An ultrathin sheet of 2H-tin disulfide (1-layer) was studied in r2SCAN, where its calculated minimum direct band gap equals 2.230 eV. In experiments on bulk SnS2 (CdI2 type, P-3m1), the smallest direct gap is 2.88 eV (single crystal, forbidden direct transitions, optical absorption).

The (010) surface of ZrO2 (Pca21) (10.1 Å film) was studied in r2SCAN, where its calculated minimum direct band gap equals 3.904 eV. Experimentally, bulk ZrO2 (monoclinic, P21/c) has a smallest direct gap of 5.3 eV (electron energy loss spectroscopy).